DFT results

CaZn2Sb2 in P-3m1, no. 164; r²SCAN; lattice parameter a 4.444 Å; c-axis lattice parameter 7.470 Å; density 5.385 g/cm3; mean nearest-neighbour distance 2.794 Å [measured: a = 4.434, c = 7.449 Å (trigonal CaAl2Si2 type, 173 K, single crystal x-ray diffraction)]
Al3InN4 in P-43m, no. 215, P-42m atomic arrangement; r²SCAN; lattice parameter a 4.522 Å; density 4.521 g/cm3; mean nearest-neighbour distance 1.937 Å
delta-AuSn in P63/mmc, no. 194, biaxially strained by -3% in the (11-20) plane; PBEsol; lattice parameter a 4.280 Å; c-axis lattice parameter 5.368 Å; density 11.93 g/cm3; mean nearest-neighbour distance 2.761 Å; shortest bond length from Sn to its first coordination sphere 2.838 Å; distance from Sn to its farthest first-shell neighbor 2.856 Å [measured: unstrained AuSn (NiAs type, P63/mmc): a = 4.328 Å, density = 11.6 g/cm³]
Zr3O in R-3c, no. 167; PBE; lattice parameter a 5.659 Å; c-axis lattice parameter 15.63 Å; density 6.660 g/cm3; mean nearest-neighbour distance 2.274 Å [measured: a = 5.63, c = 15.592 Å (diffraction)]
In2GaAlS5O in Cm, no. 8, uniaxially strained by -2.4% along [010]; r²SCAN; lattice parameter a 15.63 Å; unit cell dimension b 3.498 Å; c-axis lattice parameter 7.186 Å; density 4.385 g/cm3; mean nearest-neighbour distance 2.264 Å; shortest bond length from S to its first coordination sphere 2.241 Å
Ge3Si3N8 in P-6, no. 174, uniaxially strained by +3% along [0001]; PBEsol; lattice parameter a 7.787 Å; c-axis lattice parameter 3.084 Å; density 4.247 g/cm3; mean nearest-neighbour distance 1.772 Å; shortest bond length from Ge to its first coordination sphere 1.829 Å; distance from Ge to its farthest first-shell neighbor 1.857 Å
HfTa2NbN4 in P-6m2, no. 187, biaxially strained by +3.6% in the (0001) plane; PBEsol; lattice parameter a 3.089 Å; c-axis lattice parameter 10.83 Å; density 12.79 g/cm3; mean nearest-neighbour distance 2.228 Å; shortest bond length from N to its first coordination sphere 2.210 Å; distance from N to its farthest first-shell neighbor 2.266 Å
InGa2Sb3 in P3m1, no. 156; PBEsol; lattice parameter a 4.420 Å; c-axis lattice parameter 10.85 Å; density 5.603 g/cm3; mean nearest-neighbour distance 2.674 Å